Calculated properties

| compound | space group | case | method | remark | result | expt. |
|---|---|---|---|---|---|---|
| hexagonal ordered W₀.₅Mo₀.₅N | #187 | - | DFT-PBEsol | - | volume 9.9 Å3/atom | - |
| trigonal ordered In₀.₅Ga₀.₅N | #156 | - | r²SCAN+rVV10 | - | volume 13.3 Å3/atom | - |
| Al2PAs | R3m | - | DFT (LDA) | - | ε_s 10.9 | - |
| rhombohedral ScNbCS | #160 | -2.4% uniaxial strain along [0001] | DFT-r2SCAN | - | a-axis length 3.366 Å; cell parameter along the c axis 17.37 Å; theoretical density 5.317 g cm⁻³; mean nearest-neighbour distance 2.330 Å; shortest S nearest-neighbour distance 2.580 Å; d_max from S to its first coordination shell 2.649 Å | - |
| rhombohedral Li₂Cr₃TeO₈ | #166 | - | mBJ | - | magnetic moment per atom 0.57 μB per atom | - |
| tetragonal barium lead zirconium oxide (BaPbZr₂O₆) | #123 | +3% uniaxial strain along [110], other dimensions held | DFT-PBE | - | calculated bandgap 3.08 eV | - |
| tetragonal cesium silver indium bromide (Cs₂AgInBr₆) | #123 | - | PET-OMat-S (machine-learned potential) | - | E_form -1.26 eV atom⁻¹ | - |
| monoclinic yttrium manganese nickel oxide (YMn₆NiO₁₂) | #12 | - | DFT-r2SCAN | - | highest spin moment of any atom 3.930 μ_B | - |
| Mn3FeNi3O8 | C2/m | - | DFT-r2SCAN | - | calculated lowest unoccupied minus highest occupied band energy on the Brillouin-zone sampling grid (can exceed the band gap, 0 if smaller than 0.1 eV) 0.00 eV | - |
| trigonal ordered Si₀.₅Ge₀.₂₅Sn₀.₂₅ | #156 | -1.5% biaxial strain in the (0001) plane | GFN1-xTB (tight binding) | - | volume 24.6 Å3/atom | - |
| CO2 | P3221 | at 5 GPa | DFT-PBEsol | - | volume strain ε_V -2.453 % | - |
| cubic lithium strontium scandium telluride (Li₃SrScTe₄) | #215 | - | SevenNet-0+D3(BJ) (machine-learned potential) | - | Voigt–Reuss–Hill shear modulus 6.46 GPa; isotropic Young's modulus in the Voigt–Reuss–Hill (VRH) scheme 18.02 GPa; C11 41.65 GPa; C12 21.69 GPa; C44 4.80 GPa; Poisson's ratio (Voigt–Reuss–Hill average) 0.394 | - |
| orthorhombic titanium platinum silicide (TiPtSi₂) | #31 | - | PET-MAD-S 1.6 (machine-learned potential) | - | volume 15.5 Å3/atom | - |
| monoclinic strontium hafnium titanium oxide (Sr₂HfTiO₆) | #12 | - | MACE-MPA-0 (machine-learned potential) | without LO-TO splitting | ω_max(Γ) 793 cm-1 | - |
| Pb2TiSnO6 | Pmm2 | - | DFT-PBEsol | - | volume 13.1 Å3/atom | - |
| R8 Si | #148 | at 7.5 GPa | EDIP (force field) | without LO-TO splitting | ω_max(Γ) 704 cm-1 | Si (diamond cubic, Fd-3m) at ambient pressure: highest zone-centre phonon = 520.4 cm⁻¹ (Raman spectroscopy) |
| trigonal ordered GaSe₀.₈₇₅S₀.₁₂₅ | #156 | -3.6% biaxial strain in the (0001) plane | SevenNet-0+D3(BJ) (machine-learned potential) | - | volume 23.0 Å3/atom | - |
| tetragonal lanthanum iron cobalt silicide (La₂FeCoSi₂) | #115 | - | DFT-PBE | - | volume 20.0 Å3/atom | - |
| zinc-blende ZnS | #216 | - | GW (G0W0@PBE) | - | calculated E_g^dir 3.128 eV | band gap = 3.66 eV (zincblende, 300 K) |
| rhombohedral ZnBi₂SiO₆ | #146 | - | DFT-r2SCAN | - | electron effective mass 0.56 m_e | - |
| monoclinic SnCdGe₂N₄ | #8 | - | DFT-PBEsol | doubtful: the gap is so narrow that the bands may be inverted | electron effective mass 0.43 m_e | - |
| trigonal niobium molybdenum nitride (NbMo₇N₈) | #156 | -1% uniaxial strain along [0001] | DFT-PBE | - | volume 10.2 Å3/atom | - |
| tetragonal K₂GeBr₆ | #128 | on the lattice of K2SnBr6 | DFT-r2SCAN | doubtful | directionally averaged hole effective mass (harmonic mean) 1.385 m_e | - |
| hexagonal WSeTe | #186 | - | GW (G0W0@PBE) | - | calculated bandgap 1.07 eV | - |